Simulation summary

Within PET-OMat-S (machine-learned potential), Pd2GeSi (P21/m, no. 11) is found to have a softest optical mode frequency at q = 0 (negative if unstable) of 83.81 cm-1.
Within PBEsol, an ultrathin sheet of indium monotelluride is found to have a softest optical mode frequency at q = 0 (negative if unstable) of 30.61 cm-1.
Within PET-OMat-S (machine-learned potential), In2GaAsSb2 (Imm2, no. 44) (+3.6% biaxial strain in the (010) plane) is found to have a softest optical mode frequency at q = 0 (negative if unstable) of 44.86 cm-1.
In the lab, unstrained PbTiO3 (P4mm) shows an electronic permittivity of 6.25 and a refractive index of 2.668 (ceramic, at 633 nm, 300 K, ellipsometry). tetragonal lead titanate (P4mm, no. 99) (+1.5% uniaxial strain along [110]) was studied in PBE, where its softest optical mode frequency at q = 0 (negative if unstable) equals 91.98 cm-1, its ε∞ (isotropic average) equals 6.198 and its directionally averaged long-wavelength refractive index equals 2.490.
Within PBEsol, Al5PAs4 (I-4, no. 82) (-4.5% biaxial strain in the (001) plane, other dimensions held) is found to have a softest optical mode frequency at q = 0 (negative if unstable) of 100.5 cm-1.
rhombohedral perovskite lanthanum gallate (+1.5% biaxial strain in the (0001) plane) was studied in PET-OMAD-S (machine-learned potential), where its softest optical mode frequency at q = 0 (negative if unstable) equals 46.35 cm-1.
RbNbN2 (R-3m, no. 166) was studied in PET-OMat-S (machine-learned potential), where its softest optical mode frequency at q = 0 (negative if unstable) equals -260.3 cm-1.
Within GFN1-xTB (tight binding), In3GaN3As (P3m1) (+2% biaxial strain in the (11-20) plane) is found to have a softest optical mode frequency at q = 0 (negative if unstable) of 26.81 cm-1.
1T-germanium diselenide (P-3m1, no. 164) (on the lattice of SnSe2) was studied in rev-vdW-DF2, where its softest optical mode frequency at q = 0 (negative if unstable) equals 101.2 cm-1.
Within MACE-MPA-0 (machine-learned potential), HfNb4N5 (I4/mmm) is found to have a softest optical mode frequency at q = 0 (negative if unstable) of 63.10 cm-1.
Within r²SCAN, SnSi7C8 (Pm, no. 6) is found to have a softest optical mode frequency at q = 0 (negative if unstable) of 127.1 cm-1, an ε∞ (isotropic average) of 6.959 and a directionally averaged long-wavelength refractive index of 2.638.
GeSi3O8 (Pmmm, no. 47) was studied in PBE, where its softest optical mode frequency at q = 0 (negative if unstable) equals 190.2 cm-1.
WC-type niobium nitride (+0.75% biaxial strain in the (11-20) plane) was studied in PBE, where its softest optical mode frequency at q = 0 (negative if unstable) equals 493.7 cm-1.
Within PBE, GeSi4C5 (I-4m2, no. 119) (on the lattice of SnSi4C5) is found to have a softest optical mode frequency at q = 0 (negative if unstable) of 177.8 cm-1, an ε∞ (isotropic average) of 7.463 and a directionally averaged long-wavelength refractive index of 2.732.
Within MACE-MPA-0+D3(BJ) (machine-learned potential), NaLiNb2Se6 (R3, no. 146) is found to have a softest optical mode frequency at q = 0 (negative if unstable) of 30.77 cm-1.
Within MACE-MPA-0 (machine-learned potential), Sr2Ir2O5 (P4/mmm) is found to have a softest optical mode frequency at q = 0 (negative if unstable) of -189.9 cm-1.